Benchmark for CsGaTe2 (C2/c)

Volume. Measurements give 38.40 Å³/atom (diffraction). Calculations give 38.69 Å³/atom with vdW-DF-cx, 38.91 Å³/atom with r²SCAN+rVV10, 39.95 Å³/atom with PET-MAD-S 1.6 (machine-learned potential), 38.51 Å³/atom with PBEsol and 40.21 Å³/atom with r²SCAN.